Calculations on B4NP3 [Pmm2] with PBE yield a unit-cell edge length a of 3.073 Å, a unit-cell parameter b of 6.165 Å and a length of lattice vector c of 4.320 Å.

With rev-vdW-DF2, we obtain for a 2D sheet of PbSnO2 [P4mm] (1L) a cleaving energy of 0.44 J m-2.

Calculations on a (001) slab of rock salt ZnO [Fm-3m] (t_film = 12.8 Å) with HSE06@PBE yield a computed Eg of 2.55 eV. In the lab, bulk ZnO (P63mc) shows a band gap of 3.2 eV (300 K).

Calculations on A15 Nb3Ir with BLYP yield a density of states within about 0.4 eV of the Fermi energy of 0.808 states/eV per atom.

Calculations on hexagonal WSi2 with PBEsol yield an atomic volume of 13.3 A^3/atom. As measured, WSi2 (I4/mmm) has a volume of 13.48 Å³/atom (diffraction).

With LDA, we obtain for neutral antisite sulfur on the molybdenum sublattice (site 1 of 2) in TiMo2TaS8 [Pmm2] (24 atoms per supercell) a density of states within about 0.4 eV of the Fermi energy of 0.466 states/eV per atom.

With rigid-ion Morse (force field), we obtain for a (100) slab of B-type Sc2O3 [C2/m] (t_film = 17.2 Å) a surface energy per unit area of 1.47 J m-2.

With HSE06@PBE, we obtain for a (010) slab of In2GaP2As [Imm2] (t_film = 6.1 Å) a computed minimum direct band gap of 1.476 eV.